Relaxed structures from a DFT study of interstitial Pt in CaF2 (Fm-3m)

They can include metastable forms and reference structures, such as a clean host or a free molecule. Learned potentials proposed many of the starting structures, and made any amorphous part.

A periodic cell (Ca39F78Pt, charge -2), relaxed in r2SCAN with forces of up to 0.11 eV/Å left:
118
Lattice="-8.1575 5.4383 8.1575 -8.1575 -8.1575 5.4383 8.1575 5.4383 8.1575" pbc="T T T"
Ca -0.062 0.002 0.056
F -1.371 -1.358 1.373
Ca -2.726 0.019 2.72
F -4.073 -4.06 4.099
F -4.082 -1.463 4.074
F -1.36 -1.348 4.075
F -4.099 1.066 4.07
F -1.321 1.356 4.106
F 1.379 1.359 4.092
F -5.084 3.124 5.053
Ca -2.845 2.799 5.332
Ca -2.725 -2.709 5.436
Ca -5.445 0.013 5.448
Ca -0.024 0.027 5.44
Ca -5.432 -5.43 5.476
Ca 2.719 2.722 5.456
F -6.804 -6.802 6.828
F -6.757 -4.066 6.814
F -4.057 -4.071 6.817
F -6.78 -1.386 6.785
F -4.074 -1.368 6.795
F -1.379 -1.339 6.783
F -6.805 1.32 6.806
F -4.061 1.334 6.83
F -1.377 1.381 6.783
F 1.341 1.38 6.786
F -1.371 4.092 6.76
F 1.359 4.093 6.808
F 4.059 4.078 6.807
F -6.999 3.963 6.972
F -4.085 4.172 7
Ca -2.721 0.016 8.137
Ca -5.419 2.709 8.134
Ca -0.025 2.732 8.122
Ca -8.164 -5.45 8.183
Ca -5.42 -2.72 8.162
Ca -8.136 0.007 8.158
Ca 2.714 5.439 8.168
F -9.282 -3.922 9.439
F -6.717 -4.088 9.53
F -4.084 -4.083 9.523
F -6.699 -1.358 9.501
F -4.065 -1.354 9.503
F -1.426 -1.351 9.517
F -9.496 1.438 9.522
F -6.786 1.371 9.519
F -4.075 1.36 9.49
F -1.362 1.368 9.487
F 1.341 1.378 9.504
F -1.348 4.086 9.502
F 1.353 4.078 9.505
F 4.076 4.07 9.508
F -9.269 -1.168 9.645
F -6.792 4.097 9.557
F -4.08 4.078 9.57
Ca -2.718 2.724 10.849
Ca -8.136 -2.671 10.894
Ca -2.741 -2.731 10.862
Ca -5.423 0.01 10.861
Ca -0.027 0.006 10.871
Ca -8.148 2.739 10.876
Ca 2.736 2.698 10.853
Ca -5.429 5.439 10.892
Ca 0.009 5.439 10.859
Ca -10.796 0.039 10.963
F -4.071 1.363 12.144
F -4.087 -1.378 12.202
F -1.389 -1.38 12.221
F 1.377 1.334 12.218
F -6.793 1.37 12.218
F -1.367 1.372 12.17
F -6.817 4.106 12.236
F -4.064 4.082 12.191
F -1.343 4.079 12.212
F 1.379 4.064 12.201
F 1.294 6.743 12.221
F -1.378 6.786 12.234
F -9.446 -1.331 12.334
F -6.757 -1.327 12.259
F -9.461 1.408 12.29
F -4.08 6.805 12.279
F -12.193 -1.254 12.465
Ca 0.069 2.713 13.528
Ca -10.861 -2.681 13.613
Ca -8.111 0.022 13.645
Ca -2.748 -0.047 13.568
Ca -5.468 2.748 13.56
Ca -2.714 5.44 13.588
Ca -0.006 8.117 13.581
F -1.187 1.224 14.736
F -4.13 1.38 14.696
F -4.072 4.102 14.781
F -4.102 -1.402 14.898
F -6.83 4.099 14.937
F -1.278 4.055 14.889
F -6.783 -1.353 14.972
F -1.37 -1.39 14.957
F -9.5 -1.333 15.001
F -9.53 1.366 14.965
F -6.798 1.388 14.963
F -4.082 6.806 14.967
F -1.368 6.783 14.959
F -1.423 9.517 14.952
F -12.239 -1.354 15.058
Ca -2.556 2.493 15.987
Ca -10.88 0.004 16.336
Ca -8.195 2.749 16.302
Ca -5.446 5.395 16.321
Ca -2.726 8.144 16.323
Ca -5.352 0.025 16.416
F -3.134 0.426 16.707
F -7.041 1.398 17.635
F -9.598 1.352 17.687
F -6.972 4.112 17.696
F -4.067 6.824 17.686
Pt -3.968 3.592 17.76
Ca -5.729 2.516 19.224
F -6.866 4.074 20.477

A periodic cell (Ca20F40Pt, charge -1, atomic moments summing to 0.8 μB), relaxed in r2SCAN:
61
Lattice="-2.7192 5.4383 8.1575 8.1575 5.4383 2.7192 -8.1575 5.4383 -2.7192" pbc="T T T"
F -4.093 6.808 -1.314
F -6.811 6.9 -1.349
Ca -2.749 2.773 -0.065
Ca -5.451 5.534 -0.006
Ca -2.71 8.206 0.05
F -4.065 4.218 1.116
F -1.253 4.051 1.183
F -6.78 6.91 1.342
F 1.367 9.644 1.33
F 1.334 4.206 1.383
F 3.999 6.817 1.396
F -4.048 6.878 1.414
F -1.284 6.873 1.383
F 1.37 6.922 1.372
F -4.05 9.613 1.42
F -1.326 9.576 1.432
F 3.85 3.99 1.606
Ca -2.539 5.322 2.472
Ca -0.005 2.818 2.713
Ca -5.457 8.258 2.743
Ca 0.063 8.292 2.75
Ca -2.699 10.989 2.698
Ca 2.663 5.537 2.818
F -1.135 4.33 3.981
F 6.799 6.856 4.008
F -9.585 9.63 4.021
F 1.407 4.154 4.109
F 1.408 6.914 4.123
F 4.081 6.886 4.06
F -1.202 7.075 4.143
F -4.047 9.49 4.088
F -6.827 9.612 4.058
F 1.403 9.634 4.089
F -1.304 9.738 4.081
F -4.071 12.021 4.083
F -1.348 12.405 4.068
Pt -3.964 6.423 4.457
Ca -0.017 5.569 5.442
Ca -5.453 10.965 5.449
Ca -0.018 11.069 5.406
Ca -2.907 13.709 5.387
Ca -2.544 8.455 5.49
Ca 2.766 8.221 5.561
F 4.867 8.832 5.988
F -4.079 6.918 6.682
F -6.812 9.541 6.703
F 1.129 9.624 6.7
F 1.287 6.829 6.807
F -1.384 6.937 6.846
F -4.07 9.631 6.776
F 1.239 12.346 6.818
F -1.434 12.387 6.764
F -1.334 9.699 6.878
F -4.087 12.296 6.883
F 2.973 8.555 7.85
Ca -2.717 5.544 8.146
Ca -2.683 11.003 8.148
Ca -0.05 13.708 8.114
Ca 0.015 8.19 8.179
Ca 2.297 10.635 8.346
F 3.991 9.719 9.737

A periodic cell (Ca39F78Pt, charge -1, atomic moments summing to 0.8 μB), relaxed in r2SCAN:
118
Lattice="-8.1575 5.4383 8.1575 -8.1575 -8.1575 5.4383 8.1575 5.4383 8.1575" pbc="T T T"
F -1.355 -1.383 1.361
Ca -2.709 -0.037 2.749
F -4.082 -4.056 4.079
F -1.351 -1.388 4.071
F -4.087 -1.348 4.105
F -1.369 1.347 4.08
F 1.356 1.296 4.061
F -4.083 1.352 4.147
Ca -5.45 -5.418 5.438
Ca -2.721 -2.712 5.431
Ca -0.021 -0.017 5.433
Ca -2.707 2.712 5.447
Ca 2.721 2.676 5.423
Ca -5.461 0.039 5.481
F -6.698 1.603 6.541
F -6.9 -1.308 6.69
F -4.023 4.22 6.689
F -6.798 -6.762 6.785
F -6.821 -4.063 6.785
F -4.095 -4.06 6.787
F -1.386 -1.373 6.801
F -4.107 -1.339 6.821
F -1.348 1.341 6.773
F 1.361 1.341 6.782
F 4.068 4.023 6.801
F -1.352 4.066 6.803
F 1.377 4.051 6.796
F -4.006 1.474 6.931
Ca -5.433 3.032 7.987
Ca -8.452 -0.179 8.074
Ca 0.021 2.718 8.138
Ca -8.136 -5.457 8.177
Ca -5.492 -2.719 8.157
Ca -2.735 -0.026 8.201
Ca 2.724 5.377 8.199
Pt -6.286 0.872 9.179
F -7.126 -1.666 9.277
F -1.212 1.4 9.442
F -3.982 4.149 9.405
F -6.859 4.205 9.415
F -6.789 -4.195 9.54
F -4.083 -4.161 9.505
F -9.528 -4.109 9.52
F -9.696 -1.417 9.541
F -1.392 -1.391 9.517
F -9.547 1.332 9.496
F 1.416 1.366 9.512
F -1.346 4.089 9.499
F 1.365 4.062 9.522
F 4.096 4.054 9.532
F -4.23 -1.568 9.638
F -3.454 0.766 10.116
F -5.435 2.423 10.56
Ca -8.019 2.655 10.837
Ca -5.451 5.362 10.843
Ca -8.166 -2.761 10.881
Ca -2.737 -2.753 10.873
Ca -10.891 0.026 10.885
Ca -0.037 0.031 10.851
Ca -2.795 2.708 10.896
Ca 2.722 2.722 10.886
Ca -0.015 5.417 10.862
Ca -5.186 -0.016 11.309
F -6.754 -1.434 12.238
F -12.238 -1.305 12.23
F -9.489 -1.348 12.221
F -1.348 -1.345 12.229
F -9.513 1.361 12.225
F -1.34 1.357 12.243
F 1.362 1.379 12.224
F -4.088 4.11 12.248
F -1.37 4.079 12.21
F 1.361 4.083 12.207
F -4.105 6.765 12.203
F -1.396 6.793 12.205
F 1.316 6.782 12.151
F -6.833 4.082 12.258
F -3.944 -1.488 12.435
F -6.819 1.293 12.401
F -3.963 1.41 12.567
Ca -2.76 5.428 13.55
Ca -0.037 8.181 13.534
Ca -10.832 -2.671 13.566
Ca -0.041 -2.673 13.569
Ca -8.169 -0.019 13.612
Ca -5.474 2.737 13.609
Ca -0.016 2.707 13.554
Ca -2.651 -0.02 13.696
F -12.248 -1.352 14.932
F -6.8 -1.383 14.922
F -9.542 1.35 14.94
F -1.508 3.963 14.866
F -4.072 6.773 14.947
F -1.383 6.771 14.897
F -1.377 9.504 14.945
F 1.301 9.681 14.863
F -9.523 -1.355 14.955
F -4.08 -1.394 15.042
F -1.347 -1.39 14.995
F -6.823 1.346 15.008
F -1.346 1.333 14.994
F -6.834 4.078 14.962
F -4.129 4.069 14.96
F -4.11 1.314 15.059
Ca -10.912 -0.01 16.295
Ca -5.462 -0.027 16.338
Ca -8.185 2.717 16.305
Ca -2.792 2.662 16.329
Ca -5.453 5.448 16.303
Ca -2.705 8.146 16.318
F -9.547 1.359 17.642
F -6.849 4.103 17.648
F -4.115 1.343 17.698
F -6.816 1.378 17.658
F -4.139 4.1 17.653
F -4.076 6.801 17.669
Ca -5.464 2.796 18.98
F -6.797 4.149 20.374

A periodic cell (Ca39F78Pt, charge -1, atomic moments summing to 0.8 μB), relaxed in r2SCAN:
118
Lattice="-8.1575 5.4383 8.1575 -8.1575 -8.1575 5.4383 8.1575 5.4383 8.1575" pbc="T T T"
Ca -0.076 0.002 0.072
F -1.367 -1.364 1.374
Ca -2.718 -0.002 2.716
F -4.023 -4.099 4.091
F -4.075 -1.478 4.069
F -1.345 -1.331 4.074
F -4.076 1.062 4.072
F -1.345 1.384 4.096
F 1.376 1.36 4.083
F -5.196 3.011 5.141
Ca -5.43 -5.456 5.412
Ca -2.72 -2.697 5.45
Ca -5.448 0.001 5.443
Ca -0.026 0.042 5.434
Ca -2.88 2.744 5.388
Ca 2.716 2.726 5.435
F -6.792 -6.799 6.812
F -6.749 -4.096 6.774
F -4.066 -4.095 6.787
F -6.781 -1.402 6.784
F -4.07 -1.374 6.797
F -1.373 -1.334 6.781
F -6.812 1.291 6.803
F -1.386 1.383 6.787
F 1.342 1.383 6.792
F -1.399 4.104 6.752
F 1.342 4.093 6.794
F 4.04 4.074 6.797
F -4.065 1.312 6.855
F -7.069 3.9 7.008
F -4.142 4.202 6.994
Ca -5.423 -2.732 8.147
Ca -8.114 -0.003 8.144
Ca -5.426 2.686 8.144
Ca -0.033 2.732 8.119
Ca -8.141 -5.446 8.178
Ca -2.72 0.006 8.154
Ca 2.714 5.441 8.166
F -6.721 -4.08 9.516
F -4.083 -4.091 9.507
F -9.284 -3.952 9.463
F -6.734 -1.357 9.506
F -4.077 -1.363 9.506
F -1.412 -1.367 9.515
F -9.362 -1.226 9.541
F -6.774 1.365 9.529
F -4.067 1.357 9.506
F -1.354 1.358 9.501
F 1.348 1.36 9.5
F -9.438 1.461 9.501
F -1.361 4.076 9.484
F 1.355 4.058 9.498
F 4.078 4.069 9.501
F -6.769 4.106 9.56
F -4.064 4.079 9.585
Ca -8.134 -2.675 10.881
Ca -2.746 -2.732 10.865
Ca -5.419 0.005 10.87
Ca -0.022 -0.017 10.865
Ca -10.652 0.201 10.935
Ca -2.717 2.713 10.867
Ca 2.74 2.692 10.853
Ca -8.093 2.772 10.886
Ca -5.418 5.445 10.88
Ca -0.007 5.404 10.852
F -12.189 -1.314 12.148
F -4.085 -1.374 12.219
F -1.377 -1.377 12.234
F 1.389 1.306 12.202
F -6.763 1.377 12.237
F -4.066 1.359 12.162
F -1.35 1.351 12.192
F 1.377 4.03 12.2
F -1.353 4.059 12.216
F 1.269 6.691 12.218
F -4.079 6.793 12.231
F -1.403 6.756 12.229
F -9.463 -1.286 12.284
F -6.771 -1.332 12.252
F -9.405 1.461 12.305
F -6.788 4.117 12.252
F -4.068 4.082 12.267
Ca 0.06 2.695 13.536
Ca -10.847 -2.698 13.581
Ca -8.089 0.02 13.65
Ca -2.745 -0.024 13.58
Ca -5.442 2.744 13.597
Ca -2.726 5.415 13.61
Ca -0.041 8.058 13.573
F -4.063 1.433 14.737
F -1.225 1.263 14.81
F -12.231 -1.362 14.909
F -4.096 -1.378 14.926
F -6.814 4.106 14.946
F -1.285 4.052 14.891
F -4.1 6.795 14.949
F -1.44 9.511 14.941
F -9.503 -1.35 14.973
F -6.789 -1.371 14.975
F -1.373 -1.371 14.972
F -9.527 1.353 14.954
F -6.768 1.378 14.972
F -4.051 4.094 15.013
F -1.386 6.763 14.965
Ca -2.517 2.547 16.111
Ca -10.884 -0.009 16.311
Ca -8.215 2.737 16.274
Ca -5.489 5.447 16.318
Ca -2.729 8.161 16.297
Ca -5.396 -0.046 16.437
F -3.315 0.625 16.894
F -7.068 1.336 17.585
F -9.604 1.337 17.677
F -6.942 4.056 17.68
F -4.036 6.806 17.669
Pt -4.002 3.7 18.08
Ca -5.877 2.375 19.197
F -6.854 4.013 20.454

A periodic cell (Ca20F40Pt, charge +3, atomic moments summing to 1 μB), relaxed in r2SCAN:
61
Lattice="-2.7192 5.4383 8.1575 8.1575 5.4383 2.7192 -8.1575 5.4383 -2.7192" pbc="T T T"
F -4.15 4.173 -1.378
F -6.999 6.711 -1.385
F -4.033 6.834 -1.319
Ca -3.044 2.707 -0.057
Ca -5.425 5.489 0.024
Pt -0.022 6.094 0.015
Ca -0.039 2.967 0.066
Ca -2.799 8.283 0.063
F -1.103 4.747 1.092
F 3.951 6.806 1.332
F 1.366 9.355 1.334
F -4.012 4.134 1.371
F 4.134 4.167 1.397
F 1.323 6.447 1.405
F -4.055 6.85 1.375
F -1.342 7.176 1.396
F -4.054 9.553 1.437
F -1.363 9.795 1.425
F -1.482 2.038 1.54
F 1.469 3.784 1.517
F -6.711 6.781 1.45
Ca -2.738 5.542 2.708
Ca 2.749 5.371 2.819
Ca -5.403 8.191 2.766
Ca 0.028 8.295 2.835
Ca -2.725 11.018 2.783
Ca 0.107 2.695 3.071
F -1.355 4.164 3.954
F 1.386 6.883 4.04
F -9.451 9.633 3.954
F -4.056 9.618 4.047
F -4.103 6.848 4.141
F 4.046 6.794 4.114
F -1.351 6.853 4.061
F -6.787 9.546 4.058
F -1.319 9.609 4.143
F 1.41 9.592 4.108
F -4.093 12.338 4.145
F 1.391 4.136 4.192
F -1.325 12.262 4.262
Ca -2.729 8.236 5.212
Ca -2.732 13.754 5.299
Ca 0.042 5.548 5.393
Ca 2.742 8.214 5.448
Ca -5.477 10.84 5.376
Ca 0.062 10.878 5.497
F -4.21 9.233 6.711
F 1.365 6.816 6.783
F 1.373 9.544 6.822
F 4.067 9.644 6.78
F -4.115 11.917 6.821
F 1.311 12.265 6.828
F -1.409 7.114 6.853
F -1.488 9.829 6.968
F -1.555 12.544 6.965
F -4.063 6.716 7.068
Ca 0.091 13.702 8.112
Ca -2.659 16.084 8.112
Ca 0.263 8.186 8.208
Ca 2.723 10.926 8.191
F 4.099 9.366 9.525

A periodic cell (Ca39F78Pt, charge +3, atomic moments summing to 1 μB), relaxed in r2SCAN:
118
Lattice="-8.1575 5.4383 8.1575 -8.1575 -8.1575 5.4383 8.1575 5.4383 8.1575" pbc="T T T"
F -1.388 -1.424 1.358
Ca -2.708 0.017 2.721
F -4.128 -4.066 4.117
F -4.068 -1.376 4.055
F -1.353 -1.332 4.086
F -4.076 1.371 4.061
F -1.381 1.391 4.095
F 1.34 1.368 4.082
Ca -5.447 -0.001 5.194
Ca -2.732 -2.691 5.443
Ca 0.012 0.025 5.446
Ca -5.476 -5.476 5.451
Ca -2.731 2.712 5.464
Ca 2.701 2.702 5.453
F -6.735 -1.42 6.737
F -6.735 1.423 6.733
F -6.841 -6.795 6.797
F -6.832 -4.129 6.794
F -4.078 -4.089 6.784
F -1.362 -1.354 6.785
F -1.364 1.371 6.801
F 1.399 1.353 6.816
F -6.827 4.132 6.773
F -4.068 4.105 6.777
F -1.354 4.068 6.823
F 1.37 4.059 6.824
F 4.031 4.121 6.784
F -4.179 -1.292 6.856
F -4.18 1.304 6.86
Ca -8.196 -5.454 8.171
Ca -5.445 -2.96 8.16
Pt -9.32 0.007 8.156
Ca -5.816 0.002 8.157
Ca -2.6 0 8.156
Ca 0.012 2.709 8.179
Ca -5.447 2.965 8.15
Ca -2.708 5.434 8.172
Ca 2.681 5.451 8.197
F -6.826 -4.128 9.54
F -4.068 -4.103 9.53
F -9.55 -4.002 9.538
F -1.365 -1.372 9.509
F -9.43 -1.337 9.498
F -4.179 -1.301 9.453
F -4.178 1.294 9.455
F 1.399 1.342 9.507
F -9.428 1.354 9.498
F -1.364 1.353 9.526
F -6.834 4.133 9.516
F -4.078 4.093 9.525
F -1.379 4.062 9.544
F 1.338 4.073 9.526
F 4.037 4.108 9.535
F -6.735 -1.417 9.58
F -6.733 1.426 9.576
Ca -2.731 -2.713 10.848
Ca 0.011 -0.024 10.865
Ca -2.731 2.691 10.867
Ca 2.702 2.702 10.857
Ca -8.097 2.797 10.943
Ca -0.041 5.426 10.858
Ca -5.476 5.479 10.859
Ca -8.099 -2.786 10.951
Ca -11.019 0.005 11.046
Ca -5.446 0 11.119
F -9.545 -1.361 12.165
F -1.381 -1.392 12.221
F -1.353 1.331 12.223
F 1.367 1.333 12.216
F -9.551 1.385 12.16
F -4.128 4.065 12.189
F 1.333 4.058 12.184
F -4.122 6.819 12.202
F 1.322 6.803 12.183
F -12.28 -1.379 12.266
F -6.834 -1.363 12.29
F -4.077 -1.374 12.25
F -6.826 1.382 12.284
F -4.068 1.374 12.26
F -6.787 4.108 12.255
F -1.393 4.053 12.31
F -1.388 6.796 12.296
Ca -2.862 5.43 13.418
Ca 0.058 2.644 13.528
Ca 0.057 8.226 13.515
Ca -0.04 -2.701 13.581
Ca -8.198 0.012 13.611
Ca -2.707 -0.018 13.59
Ca -5.456 2.736 13.612
F -4.123 1.326 14.933
F -9.541 1.375 14.919
F -6.82 1.364 14.946
F -3.981 4.067 14.946
F -3.979 6.803 14.942
F -1.392 9.443 14.928
F -12.247 -1.359 14.95
F -9.536 -1.36 14.952
F -6.841 -1.36 14.954
F -4.089 -1.361 14.955
F -1.376 -1.358 14.955
F -1.387 1.426 14.954
F -6.759 4.096 14.96
F -1.272 4.097 14.972
F -1.275 6.785 14.965
Ca -10.866 0.003 16.293
Ca -5.478 -0.015 16.272
Ca -2.864 2.544 16.319
Ca -8.148 2.729 16.288
Ca -5.407 5.437 16.314
Ca -2.861 8.33 16.306
F -9.512 1.369 17.645
F -6.788 1.381 17.643
F -4.13 1.315 17.687
F -6.761 4.085 17.657
F -3.978 4.07 17.681
F -3.979 6.805 17.678
Ca -5.456 2.739 19.015
F -6.817 4.073 20.386

A periodic cell (Ca39F78Pt, charge +3, atomic moments summing to 1 μB), relaxed in r2SCAN:
118
Lattice="-8.1575 5.4383 8.1575 -8.1575 -8.1575 5.4383 8.1575 5.4383 8.1575" pbc="T T T"
F -1.363 -1.209 1.361
Ca -2.745 0.042 2.73
F -4.101 -4.059 4.064
F -4.167 -1.33 4.062
F -1.402 -1.338 4.078
F -1.341 1.327 4.119
F 1.426 1.304 4.149
F -4.049 1.412 4.056
Ca -2.711 -2.694 5.437
Ca -5.33 0.107 5.42
Ca -2.704 2.745 5.431
Ca -5.178 -5.444 5.459
Ca -0.003 -0.035 5.49
Ca 2.742 2.714 5.507
F -7.019 -6.862 6.747
F -6.756 4.034 6.737
F -4.003 -4.083 6.819
F -6.803 -1.751 6.794
F -4.146 -1.353 6.786
F -1.374 -1.38 6.815
F -6.792 1.228 6.777
F -4.049 1.384 6.775
F -1.363 1.359 6.789
F 1.35 1.357 6.832
F -4.078 4.082 6.769
F -1.352 4.087 6.767
F 1.34 4.076 6.835
F 4.086 4.08 6.821
F -6.693 -4.381 6.92
Ca -2.744 -0.039 8.118
Ca -5.416 2.689 8.132
Ca -0.018 2.731 8.137
Ca -8.092 5.2 8.092
Ca -2.713 5.407 8.13
Ca 2.678 5.407 8.143
Ca -5.358 -2.815 8.233
Ca -8.19 0.115 8.243
Ca -8.058 -5.489 8.49
F -9.507 -4.044 9.434
F -6.808 -1.354 9.419
F -1.39 1.347 9.439
F -4.064 -1.406 9.508
F -1.375 -1.423 9.526
F -9.524 -1.314 9.484
F -4.117 1.29 9.452
F -9.534 1.446 9.532
F -6.818 1.396 9.511
F 1.366 1.362 9.529
F -6.772 4.034 9.502
F -4.091 4.042 9.479
F -1.379 4.076 9.545
F 4.078 4.087 9.528
F -6.752 -4.06 9.632
F -4.036 -4.134 9.551
F 1.351 4.077 9.597
Ca -0.033 -0.019 10.605
Ca -0.011 5.535 10.728
Ca -5.507 -0.022 10.81
Ca -2.812 2.62 10.776
Ca 2.756 2.712 10.827
Ca -2.712 -2.773 10.874
Ca -8.168 -2.675 10.877
Ca -10.868 0.02 10.861
Ca -8.174 2.747 10.911
Ca -5.436 5.395 10.877
F -1.485 1.057 12.119
F -12.237 -1.375 12.216
F -6.819 -1.356 12.197
F -4.144 -1.419 12.153
F -9.538 -1.349 12.209
F -9.555 1.382 12.232
F -6.832 1.371 12.211
F -4.191 1.365 12.168
F -1.395 3.686 12.232
F -6.805 4.085 12.236
F -4.035 4.081 12.197
F -1.352 6.638 12.213
F -4.091 6.81 12.224
F 1.388 6.805 12.177
F 1.307 -1.135 12.281
F 1.249 1.58 12.341
F 1.199 4.284 12.369
F -1.314 -1.426 12.458
Ca -3.055 -0.051 13.487
Ca -8.169 0.029 13.549
Ca 0.012 8.096 13.545
Ca -0.032 0.213 13.617
Ca -5.46 2.745 13.575
Pt -0.011 3.317 13.585
Ca -2.827 5.52 13.59
F -1.088 1.966 14.677
F -4.135 -1.394 14.932
F -9.549 -1.343 14.906
F -6.81 -1.333 14.896
F -9.505 1.351 14.942
F -6.76 1.36 14.926
F -3.997 1.388 14.933
F -4.066 4.092 14.936
F -1.362 4.344 14.938
F -1.336 9.481 14.916
F -12.256 -1.408 14.967
F -6.797 4.066 14.965
F -4.085 6.808 14.981
F -1.375 6.865 14.951
F -1.472 -0.729 15.061
Ca -10.846 -0.028 16.323
Ca -5.436 0.031 16.295
Ca -8.149 2.665 16.285
Ca -2.742 2.781 16.327
Ca -5.436 5.433 16.301
Ca -2.732 8.189 16.324
F -4.061 1.393 17.647
F -9.496 1.286 17.664
F -6.786 1.353 17.659
F -6.789 4.049 17.664
F -4.077 4.098 17.663
F -4.086 6.803 17.672
Ca -5.409 2.709 18.989

A periodic cell (Ca20F40Pt, charge +1, atomic moments summing to 1 μB), relaxed in r2SCAN with forces of up to 0.24 eV/Å left:
61
Lattice="-2.7192 5.4383 8.1575 8.1575 5.4383 2.7192 -8.1575 5.4383 -2.7192" pbc="T T T"
F -4.053 4.11 -1.331
F -6.8 6.804 -1.337
F -4.072 6.788 -1.33
Ca -2.801 2.653 0.032
Ca 0.008 4.638 0.016
Ca -5.431 5.45 0.021
Pt -0.008 7.22 0.035
Ca -2.838 8.257 0.028
Ca -0.002 10.872 0.028
F -4.1 4.075 1.373
F 4.051 4.111 1.38
F -6.786 6.789 1.4
F -4.112 6.815 1.371
F 4.073 6.789 1.383
F -4.106 9.544 1.407
F 1.375 9.547 1.401
F -1.376 9.553 1.403
F -1.457 3.988 1.464
F 1.449 3.978 1.488
F 1.491 6.935 1.539
F -1.521 6.952 1.533
Ca -2.777 5.44 2.744
Ca -5.439 8.158 2.744
Ca 0.008 2.652 2.823
Ca 2.723 5.439 2.805
Ca -2.712 10.894 2.751
Ca 0.003 8.255 2.865
F -1.355 4.109 4.076
F 1.346 4.076 4.127
F -4.091 6.786 4.086
F -1.354 6.787 4.104
F 1.348 6.815 4.136
F 4.062 6.789 4.117
F 6.802 6.811 4.099
F -9.5 9.539 4.088
F -6.774 9.541 4.084
F -4.065 9.513 4.079
F -1.366 9.55 4.13
F 1.382 9.543 4.131
F -1.36 12.23 4.11
F -4.067 12.252 4.075
Ca -2.725 8.086 5.381
Ca -5.442 10.876 5.404
Ca -2.719 13.686 5.351
Ca -0.005 5.451 5.457
Ca 2.719 8.161 5.465
Ca 0.064 10.877 5.46
F -4.164 9.415 6.715
F -1.249 9.408 6.733
F -4.213 12.372 6.676
F -1.213 12.356 6.695
F -4.075 6.803 6.825
F -1.363 6.797 6.83
F 1.377 6.785 6.81
F 1.385 9.512 6.838
F 4.063 9.542 6.799
F 1.389 12.254 6.837
Ca 0.085 8.085 8.176
Ca 2.711 10.888 8.188
Ca 0.114 13.688 8.183
F 4.064 9.546 9.526

A periodic cell (Ca39F78Pt, charge +4), relaxed in r2SCAN with forces of up to 0.24 eV/Å left:
118
Lattice="-8.1575 5.4383 8.1575 -8.1575 -8.1575 5.4383 8.1575 5.4383 8.1575" pbc="T T T"
F -1.387 -1.22 1.406
Ca -2.75 0.05 2.762
F -4.181 -4.051 4.094
F -4.211 -1.304 4.074
F -1.415 -1.322 4.105
F -1.331 1.346 4.119
F -4.023 1.446 4.065
F 1.431 1.312 4.151
Ca -5.301 0.181 5.433
Ca -2.726 -2.68 5.457
Ca 0.002 -0.02 5.51
Ca 2.728 2.736 5.532
Ca -2.68 2.769 5.455
Ca -5.106 -5.494 5.553
F -6.937 -6.863 6.66
F -6.856 -1.8 6.846
F -1.374 -1.367 6.813
F -4.187 -1.332 6.79
F -6.787 1.271 6.792
F -4.036 1.423 6.792
F -1.356 1.376 6.795
F -6.765 4.118 6.771
F -4.071 4.102 6.78
F -1.33 4.106 6.778
F 4.084 4.093 6.839
F -6.689 -4.378 6.909
F -3.987 -4.063 6.86
F 1.347 1.37 6.878
F 1.343 4.095 6.864
Ca -2.759 -0.025 8.109
Ca -5.412 2.727 8.146
Ca -2.686 5.411 8.135
Ca -0.016 2.747 8.166
Ca -8.141 5.17 8.157
Ca 2.689 5.433 8.152
Ca -5.343 -2.8 8.266
Ca -8.161 0.188 8.292
Ca -8.044 -5.483 8.495
F -9.494 -4.028 9.424
F -9.534 -1.288 9.395
F -6.807 -1.321 9.424
F -1.41 1.359 9.437
F -4.066 -1.392 9.526
F -1.416 -1.448 9.48
F -4.124 1.303 9.462
F -6.804 1.434 9.545
F -6.782 4.045 9.542
F -4.086 4.049 9.489
F 4.086 4.106 9.532
F -4.032 -4.126 9.57
F -6.75 -4.049 9.633
F 1.356 1.376 9.633
F -9.529 1.465 9.571
F -1.37 4.099 9.575
F 1.362 4.099 9.661
Ca -0.102 -0.068 10.552
Ca 0 5.599 10.711
Ca -5.49 -0.007 10.828
Ca -2.816 2.629 10.768
Ca 2.801 2.74 10.806
Ca -2.709 -2.783 10.879
Ca -8.149 -2.657 10.878
Ca -10.873 0.031 10.878
Ca -5.416 5.39 10.898
Ca -8.175 2.764 10.957
F -1.444 1.054 12.135
F -12.209 -1.38 12.247
F -4.108 -1.407 12.167
F -9.518 -1.332 12.177
F -6.798 -1.341 12.198
F 1.424 -0.765 12.184
F -6.817 1.391 12.228
F -4.163 1.378 12.184
F -1.347 3.627 12.226
F -3.996 4.101 12.221
F -1.343 6.648 12.23
F -4.107 6.848 12.237
F 1.418 6.876 12.167
F -9.584 1.397 12.251
F -6.791 4.1 12.264
F -1.201 -1.428 12.399
F 1.073 2.047 12.554
F 1.03 4.538 12.573
Ca -3.032 -0.047 13.491
Ca -8.158 0.05 13.543
Ca 0.011 0.193 13.603
Ca -5.434 2.763 13.585
Pt -0.016 3.315 13.614
Ca -2.862 5.599 13.594
Ca 0.025 8.126 13.567
F -1.069 2.003 14.662
F -1.116 4.47 14.692
F -4.102 -1.377 14.946
F -9.528 -1.31 14.891
F -6.785 -1.301 14.887
F -9.494 1.365 14.948
F -6.738 1.381 14.927
F -3.961 1.4 14.94
F -1.347 9.475 14.944
F -12.187 -1.433 15.027
F -1.412 -0.749 15.028
F -6.755 4.085 14.975
F -3.966 4.118 14.968
F -4.11 6.831 15.004
F -1.393 6.87 14.992
Ca -10.822 -0.008 16.345
Ca -5.422 0.057 16.294
Ca -8.14 2.664 16.279
Ca -5.437 5.447 16.332
Ca -2.737 8.195 16.34
Ca -2.784 2.761 16.39
F -9.477 1.288 17.684
F -6.772 1.374 17.675
F -4.06 1.403 17.671
F -6.805 4.046 17.651
F -4.087 4.112 17.693
F -4.078 6.813 17.684
Ca -5.409 2.733 19.003
